Computed values

wurtzite InAs in P63mc, -1% uniaxial strain along [1-100]
functional: PET-OMAD-S (machine-learned potential)
volume: 28.2 Å³ per atom
expt.: unstrained InAs (F-43m): volume = 27.79 Å³/atom (diffraction)

Al$_5$BN$_6$ in P3m1, No. 156, at 2.5 gigapascals
functional: r²SCAN
hole mass (harmonic mean over directions): 0.826 m_e

tetragonal rutile SnO$_2$
functional: optB88-vdW
lowest optical phonon at the zone centre (negative if imaginary): 133.5 cm⁻¹

Ta$_2$Mg$_4$S$_9$ in P$\bar{3}$c1, No. 165
functional: GGA-PBEsol
calculated smallest direct gap: 0.992 eV

VTi$_2$CN$_2$ in P$\bar{3}$m1, No. 164
functional: MS2
remark: doubtful: it includes the strain energy of another functional's geometry
energy of formation: -1.26 eV per atom

NiPtTi$_2$Si$_2$ in Pmn2$_1$, No. 31, under biaxial strain of -1.5% in the (010) plane
functional: SevenNet-l3i5 (machine-learned potential)
energy relative to the unstrained cell: 5.127 meV/atom
mean in-plane stress, positive in tension: -3.885 GPa

HfSi$_2$CGe$_2$ in Imm2, No. 44
functional: PET-OMat-S (machine-learned potential)
remark: without LO-TO splitting
top optical phonon: 716 cm⁻¹

AlY$_3$O$_6$ in Cm, No. 8
functional: GGA-PBE
volume: 13.4 Å³ per atom

M'-TaYO$_4$ in P2/c, No. 13, under biaxial strain of -0.75% in the (001) plane
functional: GGA-PBEsol
lattice constant a: 5.066 Å
lattice constant b: 5.382 Å
lattice constant c: 5.313 Å
density: 7.706 g/cm³
mean distance to the nearest neighbour: 1.975 Å
shortest distance from Ta to its first shell of neighbours: 1.872 Å
expt.: TaYO4 (M' monoclinic, P2/c): a = 5.295, b = 5.46, c = 5.108 Å (300 K, P2/a setting, powder XRD, on the paper's own axes), density = 7.55 g/cm³ (lightly doped phosphor)

ZrCaO$_3$ in P4mm, No. 99
functional: GGA-PBEsol
remark: doubtful: the cell is unstable against strain in DFT
elastic constant C11: 239.7 GPa
elastic constant C12: 58.86 GPa
elastic constant C13: 94.56 GPa
elastic constant C33: 139.3 GPa
elastic constant C44: -9.80 GPa

Sn$_3$HfO$_8$ in I$\bar{4}$2m, No. 121, at 2.5 gigapascals
functional: GGA-PBEsol
mean electron mass: 0.23 electron masses

AlGaInP$_3$ in P3m1, No. 156, ordered P3m1 structure with 17% unlike-atom pairs
functional: PBE+D3(BJ)
remark: doubtful: it includes the strain energy of another functional's geometry
energy of formation: -0.35 eV per atom

W$_2$Ta$_2$CN$_3$ in P3m1, No. 156
functional: GGA-PBE
density of states within about 0.2 eV of the Fermi level: 0.246 states/eV per atom

vacancy-ordered double perovskite PtCs$_2$Cl$_6$ in Fm$\bar{3}$m, No. 225
functional: optB88-vdW
volume: 29.3 Å³ per atom
expt.: volume = 29.35 Å³/atom (diffraction)

SnSi$_2$O$_6$ in C2, No. 5, -1.5% strain along [100], no Poisson relaxation
functional: GGA-PBE
energy relative to the unstrained cell: 0.833 meV/atom
uniaxial stress, positive in tension: -0.804 GPa

Ru$_4$Mo in P$\bar{6}$m2, No. 187, under biaxial strain of +2% in the (0001) plane
functional: GGA-PBEsol
lattice constant a: 2.765 Å
lattice constant c: 21.30 Å
density: 11.79 g/cm³
mean distance to the nearest neighbour: 2.646 Å
shortest distance from Ru to its first shell of neighbours: 2.621 Å
longest distance from Ru to its first shell of neighbours: 2.765 Å

IrLaCsO$_4$ in I4mm, No. 107, with the lattice vectors of RbLaIrO$_4$
functional: GGA-PBEsol
calculated band gap: 0.00 eV

Al$_2$ScLaO$_6$ in Imm2, No. 44, at 3 gigapascals
functional: GGA-PBEsol
remark: without LO-TO splitting
top optical phonon: 765 cm⁻¹

ordered W$_{0.6}$Mo$_{0.4}$ in Fmmm, No. 69, under biaxial strain of -2% in the (001) plane
functional: GGA-PBEsol
remark: doubtful
energy relative to the unstrained cell: 21.70 meV/atom

zinc-blende Si$_{0.5}$Ge$_{0.5}$
functional: r²SCAN
remark: doubtful: it includes the strain energy of another functional's geometry
energy of formation: 0.02 eV per atom

WSe$_2$, two-dimensional crystal
functional: r²SCAN
remark: without LO-TO splitting
top optical phonon: 307 cm⁻¹

NbZr$_2$HfSe$_8$ in R3m, No. 160, at 4 gigapascals
functional: GGA-PBEsol
volume: 19.7 Å³ per atom

Ta$_4$ZrC$_5$ in C2/m, No. 12, under biaxial strain of +1.6% in the (001) plane
functional: PET-MAD-S 1.6 (machine-learned potential)
energy relative to the unstrained cell: 9.310 meV/atom
mean in-plane stress, positive in tension: 7.955 GPa

LiBaNiF6 in P-31c
functional: PBE+U
energy of formation: -3.01 eV per atom

La$_2$ZnP$_2$Te in P$\bar{6}$m2, No. 187, under biaxial strain of +1.5% in the (0001) plane
functional: GGA-PBE
energy relative to the unstrained cell: 3.136 meV/atom
mean in-plane stress, positive in tension: 1.032 GPa

rock-salt AlN
functional: LDA
calculated band gap: 4.45 eV
expt.: AlN (hexagonal): band gap = 6.2 eV (300 K, direct)

HfTi$_2$BaO$_6$ in P4/mmm, No. 123
functional: r²SCAN+rVV10
remark: doubtful: it includes the strain energy of another functional's geometry
energy of formation: -3.05 eV per atom

CuLi$_2$TeS$_3$I in Cm, No. 8
functional: GGA-PBEsol
hole mass (harmonic mean over directions): 0.771 m_e

In$_2$Ag$_9$Au in Cmmm, No. 65, at 12 gigapascals
functional: r²SCAN
density of states within about 0.4 eV of the Fermi level: 0.266 states/eV per atom

RuCo2Pt3Ni2 in P4mm
functional: GGA-PBE
net moment: 0.49 μB per atom

BaTiO3 in Amm2, -1.2% biaxial strain in the (100) plane
functional: HSE
calculated band gap: 3.70 eV
expt.: unstrained BaTiO3 (perovskite, P4mm): band gap = 3.3 eV (approximate)

HfCl$_4$ in P2/c, No. 13
functional: PBE+D3(BJ)
mean distance from the Hf site to its 6 nearest neighbours: 2.478 Å